Simulation summary

formula  symmetry  case  functional  V/N [A^3/atom]  experiment
MoSe2  P-6m2  at p = 1.5 GPa  HSE06+D3  21.1  -
CaAl2Bi2  R-3m  -  PET-OMAD-S (machine-learned potential)  29.8  -
Fe3Co3Pd2  P4mm  -  DFT-PBEsol  11.9  -
RhAgNiAl5  P3m1  at p = 6 GPa  mBEEF  14.3  -
SrSnO3  Imma  +3.6% axial strain in the [010] direction  DFT-PBEsol  13.5  unstrained SrSnO3 (Pnma): volume = 13.13 Å³/atom (diffraction)
Hf3SSe3Te2  Cm  +0.8% biaxial strain parallel to (100)  rev-vdW-DF2  26.5  -
C8H9NSe  P-1  -  r2SCAN+D3(BJ)  10.3  -
BeSe2  Pnnm  at p = 4 GPa  DFT-PBEsol  16.4  -
4H-ZnS  -  +0.5% biaxial strain parallel to (11-20)  Stillinger-Weber (force field)  19.8  unstrained ZnS (4-layer polytype, P63mc): volume = 19.81 Å³/atom (diffraction)
HgSc2Zr  P4/mmm  -  SevenNet-l3i5 (machine-learned potential)  23.3  -
Mg2FeH6  Fm-3m  -  DFT-r2SCAN  7.1  volume = 7.38 Å³/atom (diffraction)
Ir2Rh3Ag  P3m1  -  optB88-vdW  14.9  -